{"compound": "Ge5Si2C", "space_group": "Cmm2", "system": "at 12 GPa", "method": "AM05", "mean atomic volume [Å³ per atom]": 17.1}
{"compound": "Y3Mg", "space_group": "Pm-3m", "method": "PET-OMat-S (machine-learned potential)", "mean atomic volume [Å³ per atom]": 30.2}
{"compound": "Ge2Si3C2", "space_group": "R3m, No. 160", "system": "at 4 GPa", "method": "MACE-MPA-0 (machine-learned potential)", "mean atomic volume [Å³ per atom]": 14.5}
{"compound": "ordered FrCl0.25Br0.75", "space_group": "Pm-3m, No. 221", "method": "PET-MAD-S 1.6 (machine-learned potential)", "mean atomic volume [Å³ per atom]": 49.3}
{"compound": "SrSiO3", "space_group": "Pm-3m, No. 221", "system": "at 15 GPa", "method": "HSE06", "mean atomic volume [Å³ per atom]": 9.2, "lab value": "SrSiO3 (C2/c) at ambient pressure: volume 14.92 Å³/atom (293 K, diffraction)"}
{"compound": "ZnSnTe2", "space_group": "R-3m", "method": "HSE06", "mean atomic volume [Å³ per atom]": 27.6}
{"compound": "F", "space_group": "P6_3/m, No. 176", "system": "at 2 GPa", "method": "r2SCAN+D3(BJ)", "mean atomic volume [Å³ per atom]": 13.3}
{"compound": "AlB3AsSb3", "space_group": "Pmm2, No. 25", "method": "PBEsol", "mean atomic volume [Å³ per atom]": 19.2}
{"compound": "ScInZnSe3", "space_group": "Cmcm", "system": "+1% biaxial strain in the (010) plane", "method": "r2SCAN+rVV10", "mean atomic volume [Å³ per atom]": 24.4}
{"compound": "Tl2Al2SeTe3", "space_group": "P3m1, No. 156", "method": "rVV10", "mean atomic volume [Å³ per atom]": 33.2}
{"compound": "KNaZn2P2", "space_group": "P4mm, No. 99", "method": "mBEEF", "mean atomic volume [Å³ per atom]": 21.6}
{"compound": "Mg2Sn2Se3Te", "space_group": "Cm, No. 8", "system": "-1% biaxial strain in the (100) plane", "method": "PET-OMat-S (machine-learned potential)", "mean atomic volume [Å³ per atom]": 25.8}
{"compound": "CdGeAsSb", "space_group": "Cc, No. 9", "system": "+2% biaxial strain in the (100) plane", "method": "LDA", "mean atomic volume [Å³ per atom]": 27.8}
{"compound": "H2Ba2SOI2", "space_group": "Cm, No. 8", "method": "vdW-DF2", "mean atomic volume [Å³ per atom]": 29.0}
{"compound": "BaCu2Ga", "space_group": "C2/m", "method": "HISS", "mean atomic volume [Å³ per atom]": 23.1}
{"compound": "antiperovskite Mn4N", "space_group": "Pm-3m, No. 221", "system": "at 12 GPa", "method": "MACE-MPA-0 (machine-learned potential)", "mean atomic volume [Å³ per atom]": 9.9, "lab value": "Mn4N (Pm-3m) at ambient pressure: volume 11.57 Å³/atom (diffraction)"}
{"compound": "Ag5Al", "space_group": "P4/mmm, No. 123", "method": "PET-OMAD-S (machine-learned potential)", "mean atomic volume [Å³ per atom]": 16.4}
{"compound": "LuScV2O8", "space_group": "I-4m2", "method": "CHGNet 0.3.0 (machine-learned potential)", "mean atomic volume [Å³ per atom]": 12.6}
{"compound": "SrRu2GeP", "space_group": "I4mm, No. 107", "method": "optB88-vdW", "mean atomic volume [Å³ per atom]": 18.7}
{"compound": "Sc3AlN4", "space_group": "I4/mmm", "method": "PBEsol", "mean atomic volume [Å³ per atom]": 10.6}
{"compound": "Sr2PtCu3", "space_group": "R-3m", "method": "r2SCAN+SOC", "mean atomic volume [Å³ per atom]": 19.1}
{"compound": "Sb2S5", "space_group": "C2/c, No. 15", "method": "MACE-MPA-0 (machine-learned potential)", "mean atomic volume [Å³ per atom]": 27.1}
{"compound": "Ti2Te", "space_group": "I4/mmm, No. 139", "method": "LDA", "mean atomic volume [Å³ per atom]": 17.5}
{"compound": "ZnSnP2", "space_group": "P-4m2, No. 115", "system": "+1.6% biaxial strain in the (001) plane", "method": "PBEsol", "mean atomic volume [Å³ per atom]": 22.6}
{"compound": "MoSi2-type Au2Al", "method": "PBEsol", "mean atomic volume [Å³ per atom]": 16.1}
{"compound": "Fr2AgAsCl6", "space_group": "Fm-3m, No. 225", "method": "PET-MAD-S 1.6+D3(BJ) (machine-learned potential)", "mean atomic volume [Å³ per atom]": 27.8}
{"compound": "TlNbO3", "space_group": "R3m, No. 160", "method": "WC", "mean atomic volume [Å³ per atom]": 13.5}
{"compound": "SrNiSnGe2", "space_group": "I4mm, No. 107", "method": "AM05", "mean atomic volume [Å³ per atom]": 20.5}
{"compound": "GeGa2O4", "space_group": "Ama2", "system": "-1% biaxial strain in the (010) plane", "method": "MACE-MPA-0 (machine-learned potential)", "mean atomic volume [Å³ per atom]": 15.3}
{"compound": "In2AlP2As", "space_group": "P3m1, No. 156", "system": "+0.5% biaxial strain in the (0001) plane", "method": "PBEsol", "mean atomic volume [Å³ per atom]": 24.7}
{"compound": "YRhTe", "space_group": "F-43m, No. 216", "system": "-0.8% biaxial strain in the (111) plane", "method": "r²SCAN", "mean atomic volume [Å³ per atom]": 22.7}
{"compound": "TiNbNi2Zn2", "space_group": "P-3m1, No. 164", "method": "HSE06", "mean atomic volume [Å³ per atom]": 13.5}